Computed values

- MgMoN2 in R3m: hybrid DFT (HSE06) calculated direct band gap 2.35 eV, calculated SOC-corrected band gap 1.10 eV
- AgAuV2O6 in C2/c: r2SCAN+U net spin moment 0.00 Bohr magnetons per atom
- Co3Al3Si in R-3m: DFT (r2SCAN) minimum site-exchange energy of two unlike atoms -0.01 eV
- Ba3O(CO4) in I4/mcm, (1 1 0) face: DFT (r2SCAN) E_surf 0.65 J/m^2
- ordered W0.5Mo0.5O3 in Pmn21: DD-r2SCANH with spin-orbit coupling difference between the lowest direct and fundamental band gaps (E_dir − Eg) in DD-r2SCANH 0.94 eV
- Ce6SiO12 in R-3: DFT (r2SCAN) (remark: the magnetic order is undecided) maximum magnetic moment on an individual atom 0.63 μB, saturation magnetisation μ_0M_s 0.17 T, abs(P(EF)) 100 %, energetic preference for ferromagnetism over the lowest-lying alternative ordering 4 meV per magnetic atom
- wolframite-type scandium orthotantalate in P2/c: GW (G₀W₀@r2SCAN) calculated VBM–CBM gap 6.35 eV
- Ca3BN3 in P4/mmm: hybrid DFT (HSE06) calculated VBM–CBM gap 1.33 eV
- Hf4Ge2N3 in P-3m1: DFT (r2SCAN) formation energy from the elements -1.28 eV atom⁻¹
- Y2Ni in P3m1: DFT (r2SCAN) formation energy from the elements -0.20 eV atom⁻¹
- YMg5Si in P4/nmm: DFT (r2SCAN) bulk elastic modulus 52 GPa
- Cu3Sn in P4/nmm: DFT (r2SCAN) formation energy from the elements 0.11 eV atom⁻¹; vs measured: Cu3Sn (ε): formation enthalpy = -31 kJ/mol, or -0.081 eV/atom (298 K)
- SrRuO3 (monostrontium ruthenate) in P321: DFT (r2SCAN) atomic volume 14.2 A^3/atom; vs measured: SrRuO3 (Pnma): volume = 12.08 Å³/atom (diffraction)
- CdBe3Se4 in Pna21, substitutional As impurity at the Se site: the study of a defect (r2SCAN+rVV10, along one configuration coordinate) defect Huang-Rhys factor S 7.7, width of the acceptor-related luminescence band at room temperature 0.34 eV
- TmPS in Pnma: r2SCAN+rVV10 bulk elastic modulus 95 GPa
- PtAs2 in Pa-3: DFT-PBEsol formation energy from the elements -0.55 eV atom⁻¹; vs measured: formation enthalpy = -175.7 kJ/mol (powder, 298 K, torsion effusion decomposition pressures)